Simulation summary

trigonal AlSc4YN6 (P-3m1) was studied in PET-OMAD-S (machine-learned potential) (remark: without LO-TO splitting), where its maximum zone-center phonon frequency (no LO-TO splitting) equals 654 cm⁻¹.
Within PET-MAD-S 1.6 (machine-learned potential), BeO (P42/mnm) is found to have a V/N of 7.1 Å^3/atom. Experiment gives BeO (P42/mnm) a volume of 6.97 Å³/atom (diffraction).